BaSnS<sub>3</sub> (space group #156); DFT (PBEsol); density: 4.282 g/cm³; mean distance to the nearest neighbour: 2.704 Å; lattice constant a: 4.503 Å; lattice constant c: 7.779 Å; mean distance from the Sn site to its 7 nearest neighbours: 2.873 Å [expt.: BaSnS3 (monoclinic): density 4.14 g/cm³ (experimental)]
Fe3Co2Pd (space group P-3m1); DFT (PBEsol); density: 9.079 g/cm³; mean distance to the nearest neighbour: 2.434 Å; lattice constant a: 4.050 Å; lattice constant c: 5.044 Å; mean distance from the Pd site to its 14 nearest neighbours: 2.676 Å
Ba2BeO3 (space group Cmce); DFT (PBEsol); density: 6.036 g/cm³; mean distance to the nearest neighbour: 2.019 Å; lattice constant a: 5.455 Å; lattice constant b: 11.15 Å; lattice constant c: 12.00 Å; mean distance from the Be site to its 4 nearest neighbours: 1.699 Å
Sb<sub>3</sub>N<sub>5</sub> (space group #44); DFT-LDA; density: 7.220 g/cm³; mean distance to the nearest neighbour: 2.037 Å; lattice constant a: 3.202 Å; lattice constant b: 12.62 Å; lattice constant c: 4.954 Å; mean distance from the Sb site to its first shell of neighbours: 2.056 Å
Mg<sub>3</sub>Sn (space group #221); r2SCAN meta-GGA; density: 3.619 g/cm³; mean distance to the nearest neighbour: 3.144 Å; lattice constant a: 4.447 Å; mean distance from the Sn site to its 12 nearest neighbours: 3.144 Å [expt.: Mg3Sn (Pm-3m): a = 4.53 Å (nanostructure, aberration-corrected STEM)]
In<sub>3</sub>ScN<sub>4</sub> (space group #160); DFT (PBEsol); density: 6.109 g/cm³; mean distance to the nearest neighbour: 2.129 Å; lattice constant a: 3.507 Å; lattice constant c: 34.10 Å; mean distance from the Sc site to its 4 nearest neighbours: 2.102 Å
PdPt3Se3Te (space group Pm); DFT (PBEsol); density: 9.757 g/cm³; mean distance to the nearest neighbour: 2.451 Å; lattice constant a: 6.523 Å; lattice constant b: 3.724 Å; lattice constant c: 7.401 Å; β of the conventional cell: 90.19 °
HfVO<sub>4</sub> (space group #166); DFT (PBEsol); density: 8.447 g/cm³; mean distance to the nearest neighbour: 2.060 Å; lattice constant a: 3.465 Å; lattice constant c: 16.64 Å; mean distance from the V site to its 8 nearest neighbours: 2.068 Å